[HSE06] WMo₃O₁₂ (P1), -1.5% (001) biaxial strain: volume = 13.5 Å³/atom
[PBEsol] Lu2InGe (Amm2): volume = 23.0 Å³/atom
[r²SCAN+rVV10] SnSrNa₂Cl₆ (R3): volume = 27.5 Å³/atom
[r²SCAN+D3(BJ)] TiZrHfS₆ (Cm): volume = 21.4 Å³/atom
[PET-MAD-S 1.6 (machine-learned potential)] In₂NaKSi₂ (P4mm): volume = 26.9 Å³/atom
[PBEsol] GaPt₂Mg₄Si (P-6m2): volume = 17.1 Å³/atom
[r2SCAN] InCu₂ (C2/c), -1.2% (010) biaxial strain: volume = 14.6 Å³/atom
[HSE06+D3(BJ)] β-zirconium nitride bromide: volume = 17.9 Å³/atom [observed: ZrNBr (Pmmn): volume = 21.37 Å³/atom (diffraction)]
[PBEsol] PdTa₂ (Fmmm): volume = 16.4 Å³/atom
[r2SCAN] AuPtZr₄ (P4/mmm): volume = 20.6 Å³/atom
[optB88-vdW] NbRuIrCo (Pmmm), at 4.5 GPa: volume = 13.8 Å³/atom
[HISS] MoW₄Nb (C2/m), under uniaxial strain of +3% in the [010] direction: volume = 16.1 Å³/atom
[HSE06] TaWMo4 (Cmmm), -1% biaxial strain in the (010) plane: volume = 15.6 Å³/atom
[PET-OMAD-S+D3(BJ) (machine-learned potential)] BaSeWO6 (P3): volume = 15.1 Å³/atom
[HSE06] InV₅ (Cmmm): volume = 14.3 Å³/atom
[SevenNet-l3i5 (machine-learned potential)] Cs3YNb2O8 (P-3m1): volume = 21.6 Å³/atom
[SCAN+rVV10] Ta₃Se₂ (I4/mmm): volume = 19.4 Å³/atom
[SOGGA] Mg3Er (Fm-3m): volume = 24.2 Å³/atom
[r2SCAN] IrKS₂ (R3m), under uniaxial strain of +3% in the [0001] direction: volume = 20.6 Å³/atom
[HSE12] MoC (Cmcm): volume = 10.9 Å³/atom
[r²SCAN+D3(BJ)-ATM] AgGaTe2 (C2): volume = 30.3 Å³/atom [observed: AgGaTe2 (I-42d): volume = 29.51 Å³/atom (diffraction)]
[PET-OMAD-S (machine-learned potential)] ScCuSn (P63mc): volume = 18.5 Å³/atom
[PBE0] Ge7S5SeTe (R3m) (remark: doubtful: it relaxed to a cell whose proportions differ from the given one's by over 8%): volume = 22.5 Å³/atom
[LDA] BaMg2SbBi (P3m1): volume = 31.5 Å³/atom
[SCAN] NiCaCN (P4/nmm): volume = 11.0 Å³/atom
[PBEsol] Al₂CuSbSe₂ (I-4m2): volume = 23.9 Å³/atom
[PBEsol] Al₃Ni₂Ru (P4/mmm): volume = 12.3 Å³/atom
[BLYP] RuMg₂H₆ (Fm-3m): volume = 8.4 Å³/atom
[PET-OMAD-S (machine-learned potential)] SnIn₅Ni₆ (R32): volume = 17.0 Å³/atom
[PET-OMat-S (machine-learned potential)] Cu₄SrSb₂ (R-3m): volume = 19.6 Å³/atom
[PET-OMAD-S (machine-learned potential)] zinc(II) selenide: volume = 22.4 Å³/atom [observed: volume = 22.55 Å³/atom (diffraction)]
[SevenNet-0 (machine-learned potential)] SrYScTe4 (P2/m): volume = 36.7 Å³/atom